Simulation summary

* PbSnSeS [Pmm2, No. 25], biaxially strained by +2% in the (100) plane: DFT-r2SCAN wavenumber of the lowest-lying optical phonon at the Brillouin zone centre (negative if imaginary) -126.7 cm^-1
* Rb2InBiIBr5 [P1]: DFT-PBEsol wavenumber of the lowest-lying optical phonon at the Brillouin zone centre (negative if imaginary) 27.30 cm^-1
* BaAuAs [P-6m2, No. 187]: DFT-r2SCAN calculated density 8.208 g/cc, average nearest-neighbor distance 2.917 Å, cell parameter a 4.549 Å, unit-cell parameter c 4.619 Å, ⟨d_NN⟩ (Au site, 3-fold coordination) 2.627 Å
* ScZn2Al3 [P6/mmm]: AM05 (remark: doubtful: it includes the strain energy of another functional's geometry) formation energy per atom -0.1 eV/atom
* CaCdO2 [P4/mmm, No. 123]: MACE-MPA-0 (machine-learned potential) ΔE_mix vs. Fm-3m CaO and Fm-3m CdO -18.01 meV atom⁻¹
* Cu3Au-type TiIr3, biaxially strained by -1% in the (111) plane: MACE-MPA-0 (machine-learned potential) (remark: without LO-TO splitting) highest Γ-point phonon frequency 204 cm^-1
* CsRb3Sr2Ca2As4 [Fmm2, No. 42], P = 1 GPa: DFT-PBEsol wavenumber of the lowest-lying optical phonon at the Brillouin zone centre (negative if imaginary) 33.21 cm^-1
* In2Ga2AlSb5 [R3m, No. 160]: DFT-r2SCAN mean atomic volume 31 Å³/atom
* Fe3GaZn2 [P6/mmm], on the lattice of Fe3GaSn2: DFT-r2SCAN average nearest-neighbor distance 2.609 Å, ⟨d_NN⟩ (Zn site, 9-fold coordination) 2.785 Å
* HfZrCO [P4/mmm, No. 123]: DFT-PBEsol (remark: without LO-TO splitting) highest Γ-point phonon frequency 553 cm^-1
* TiHfNi [Fmmm, No. 69], lattice fixed to that of TiTaNi: DFT-PBEsol electron-phonon resistivity at 300 K 80 uOhm cm
* Hf3Se4Te2 [P3m1, No. 156]: r2SCAN+D3(BJ) wavenumber of the lowest-lying optical phonon at the Brillouin zone centre (negative if imaginary) 17.03 cm^-1
* Ge4RuP4 [P1, No. 1], biaxially strained by +1.5% in the (001) plane: DFT-HSE06 (remark: without LO-TO splitting) highest Γ-point phonon frequency 421 cm^-1
* HfPbGe2O8 [C2/m, No. 12]: PET-OMAD-S (machine-learned potential) mean atomic volume 11 Å³/atom
* Cu2ZnSnSe4 [I-42m, No. 121], under uniaxial strain of -2.4% in the [110] direction: HISS mean atomic volume 23 Å³/atom [experiment: unstrained Cu2ZnSnSe4 (I-42m): volume = 22.93 Å³/atom (diffraction)]
* K3In2Br5 [I4/mmm, No. 139], sheared by +3.38% between the [110] and [001] axes: CAM-B3LYP E_strain 0.632 meV atom⁻¹, τ_shear 0.158 GPa
* NaClF2 [C2/m]: DFT-r2SCAN calculated band gap E_g 3.1 eV
* Ru [R-3m, No. 166]: DFT (LDA) density of states within about 0.2 eV of the Fermi energy 0.836 states/eV per atom, average v_F 5.604 10⁵ m/s
* Li2AgPSe2S2 [Fmm2, No. 42]: DFT-PBEsol (remark: doubtful) electron effective mass m* 0.45 m0
* Na2CdSnCl6 [R3, No. 146]: DFT-HSE06 (remark: without LO-TO splitting) highest Γ-point phonon frequency 243 cm^-1
* AgZrTa [Cmme, No. 67]: PET-OMAD-S (machine-learned potential) bulk modulus B 119 GPa
* HfSnPtSe6 [R3, No. 146], P = 3 GPa: r2SCAN+D3(BJ) mean atomic volume 23 Å³/atom
* AuNO2F6 [P2/m, No. 10]: PBEsol+D3(BJ) calculated minimum direct band gap 1.575 eV
* WRuCoNi [Pmmm, No. 47], biaxially strained by +2% in the (001) plane: PET-OMat-S (machine-learned potential) E_strain 12.89 meV atom⁻¹, direction-averaged in-plane stress σ_ip (positive for tension) 7.818 GPa
* InGeGaTe3 [I4mm]: DFT-HSE06 calculated band gap E_g 0.0 eV
* La2AuCu [Fm-3m, No. 225]: MACE-MPA-0 (machine-learned potential) bulk modulus B 56 GPa
* IrWO5 [Amm2, No. 38]: MACE-MPA-0 (machine-learned potential) (remark: without LO-TO splitting) highest Γ-point phonon frequency 805 cm^-1
* Sn2PtS3Se3 [Cm, No. 8], P = 3 GPa: DFT-HSE06 calculated minimum direct band gap 1.756 eV
* Rb2CaThS4 [P2/m, No. 10]: optB88-vdW electron effective mass m* 0.78 m0
* Ti4Nb7Mo [I4/mmm, No. 139]: BEEF-vdW mean atomic volume 18 Å³/atom
* Cs2H6GeO6 [R-3, No. 148]: optPBE-vdW (remark: doubtful) directional harmonic mean hole mass ⟨1/m_h*⟩⁻¹ 6.289 m0
* YScCu2Ga2 [P-3m1], at 9 GPa: r2SCAN+D3(BJ)-ATM calculated band gap E_g 0.0 eV